crystal, symmetry, expt., functional, volume [Å³/atom]
AgInS2, Pna21, volume 24.22 Å³/atom (diffraction), HSE, 25